Calculated properties

AlPO4 (aluminum orthophosphate) (space group Cmmm, orthorhombic) by PET-MAD-S 1.6+D3(BJ) (machine-learned potential) => average volume per atom 8.0 Å^3/atom [experimental value: AlPO4 (P3221): volume = 12.88 Å³/atom (298 K, diffraction)]